Calculated properties

CsCl-type AuZn
functional: DFT-PBEsol
average volume per atom: 15 Å³ per atom
expt.: volume = 15.48 Å³/atom (diffraction)

orthorhombic Fe₆CoNi (space group Amm2, No. 38)
functional: DFT-PBEsol
average volume per atom: 11 Å³ per atom